DFT results

hybrid DFT (HSE06) run on MgZn7O8 (P3m1), biaxially strained by -1.5% in the (0001) plane finished: computed smallest direct gap = 2.809 eV
MACE-MPA-0 (machine-learned potential) run on GaAlNP (R3m), -0.5% biaxial strain in the (0001) plane finished: volume = 15.8 Å³/atom
hybrid DFT (HSE06) run on Pb5CdSe6 (C2/m) finished: lattice constant a = 7.480 Å, lattice constant b = 12.89 Å, lattice constant c = 7.489 Å, density = 7.918 g/cm³, mean distance to the nearest neighbour = 2.953 Å, β of the conventional cell = 109.6 °
DFT (r2SCAN) run on Ti6BSi2 (P-62m) finished: lattice constant a = 6.774 Å, lattice constant c = 3.303 Å, density = 4.481 g/cm³, mean distance to the nearest neighbour = 2.495 Å [experiment: a = 6.803, c = 3.337 Å (polycrystal, 295 K, X-ray diffraction)]